DFT results

Si2N2O, (010) film, about 8 Å thick, with P for the outermost N; HSE06@PBE; conduction band minimum below the vacuum level 3.54 eV
Pt2SeSTe2 in P3m1; r2SCAN+D3(BJ); mixing energy relative to PtSTe and PtSeTe in the P-3m1 structure 2.012 meV atom⁻¹
zinc blende Si0.5Ge0.5, (110) surface, 6.0 Å thick hydrogen-passivated film; DFT-LDA; conduction band minimum below the vacuum level 2.99 eV
WMo2 in Fmmm, (001) surface, d_slab = 6.7 Å; DFT (PBE); mean nearest-neighbour distance 2.682 angstrom; vertical distance between the film's topmost and bottommost nuclei 4.328 angstrom; minimum interatomic distance 2.682 angstrom
body-centered cubic Nb, (001) surface, d_slab = 14.7 Å; WC (remark: doubtful: it includes the strain energy of another functional's geometry); γ_surf 2.62 J m⁻²; vs experiment: Nb (Im-3m): mean surface energy = 2.1 J/m² (high temperature, near melting point)
Hf2Ta3C5 in Immm; PET-OMat-S (machine-learned potential); Voigt–Reuss–Hill shear modulus 187.5 GPa; Young's modulus (Voigt–Reuss–Hill average) 459.0 GPa
ordered BiSbSe0.5Te2.5, 2D form; r2SCAN meta-GGA; theoretical widest band gap in the vicinity of the Fermi level 1.032 eV; theoretical HOMO-LUMO energy gap ΔEHL 1.032 eV
ordered ZnS0.4Te0.6 in Cm; HSE06@PBE; theoretical widest band gap in the vicinity of the Fermi level 1.158 eV; theoretical HOMO-LUMO energy gap ΔEHL 1.158 eV
MoRuP in P-62m, (10-10) surface, d_slab = 5.2 Å; DFT (PBE); γ_surf 2.50 J m⁻²
AgP2SbSe6 in C2; r2SCAN+D3(BJ); average interlayer spacing 6.786 angstrom
ordered Cd0.25Zn0.75O in Amm2; DFT-LDA; CBM effective mass 0.12 m_e
ordered Na0.5Li0.5NbO3 in R3, neutral native lithium interstitial, 40-atom host supercell, chemical potentials taken from the elemental phases; MACE-MPA-0+D3(BJ) (machine-learned potential); E_form -1.97 eV
ordered SnS1.5Se0.5 in Cm, 2D form, 1L nanosheet; r2SCAN+rVV10 (remark: doubtful); E_vac − E_VBM 6.75 eV
ordered Ge0.5Si0.5O2 in C2221, (110) surface, d_slab = 5.0 Å; DFT (PBEsol); conduction band minimum below the vacuum level 4.30 eV
ordered Sc0.8In0.2N in R-3m; MACE-MPA-0 (machine-learned potential); bulk modulus B0 183 GPa
Sr3SeTe2 in P-6m2, neutral strontium vacancy (next to 6 Te), 24-atom host supercell, chemical potentials taken from the elemental phases; r2SCAN meta-GGA; E_form 6.10 eV
AgBiAsI in R3m, S substituting for As, 25% S; DFT-LDA; theoretical HOMO-LUMO energy gap ΔEHL 0.000 eV
In4AsP3 in P-43m, neutral P vacancy, 32-atom cell; r2SCAN meta-GGA; net μ_spin per cell 0.916 Bohr magnetons; highest spin magnetic moment among all atomic sites 0.057 Bohr magnetons
B2 LuAu, (110) surface, d_slab = 14.8 Å; r2SCAN meta-GGA; work function 3.61 eV
Li2CuO2 in Immm; WC; magnetic moment 0.00 Bohr magnetons per atom; vs experiment: saturation moment per atom = 0.198 μB (single crystal, in a saturating field, 1.45 K, pulsed-field magnetization to 60 T)
HfNbCrN3 in P3m1; MACE-MPA-0 (machine-learned potential); mean atomic volume 10.2 Å3/atom
ordered W0.5Mo0.5Se2 in P-6m2, chromium at the tungsten position, biaxial ε∥ = +2.4% on (0001), doping level 1/4; rev-vdW-DF2 (remark: doubtful); theoretical widest band gap in the vicinity of the Fermi level 0.578 eV; theoretical HOMO-LUMO energy gap ΔEHL 0.578 eV; vs experiment: W0.5Mo0.5Se2 (monolayer, P63/mmc): optical gap = 1.65 eV (monolayer, 12 K, photoluminescence)
Cs2KScV2O8 in P3m1; CHGNet 0.3.0 (machine-learned potential); bulk modulus B0 46 GPa
Ti3CoPd2Ge3 in Amm2; DFT (PBE) (remark: without LO-TO splitting); highest Γ-point phonon frequency 276 cm-1
AuSe in C2/m, (010) surface, d_slab = 7.5 Å; r2SCAN meta-GGA; work function 5.15 eV
CrBr2 in C2/m, 2D form, 2 ML; PBE+D3(BJ) (remark: not the ground state); highest spin magnetic moment among all atomic sites 3.478 Bohr magnetons
Li2MnN2 in P-3m1, neutral nitrogen vacancy, simulation box of 45 atoms; PBEsol+U; theoretical HOMO-LUMO energy gap ΔEHL 0.000 eV
tetragonal BiOI in P4/nmm, 2D form, 1L nanosheet; PBE+D3; theoretical minimum direct energy gap 1.968 eV; vs experiment: bulk BiOI (P4/nmm): smallest direct gap = 1.94 eV (298 K, optical absorption)
TiSiO4 in Cmmm, (100) surface, d_slab = 9.4 Å; r2SCAN meta-GGA; theoretical band gap 0.97 eV
TiNbCN in P4/mmm, (110) surface, 6.5 Å film; PET-MAD-S 1.6 (machine-learned potential); γ_surf 1.39 J m⁻²
NbN, (11-20)-cut slab, ~9 Å thick, outermost Nb replaced by Sc; DFT (PBE); work function 2.73 eV
alpha-Sn in Fd-3m, substitutional gallium, 1 out of 32; DFT-LDA (remark: doubtful); average DOS within approximately ±0.4 eV of the Fermi level 0.132 states/eV per atom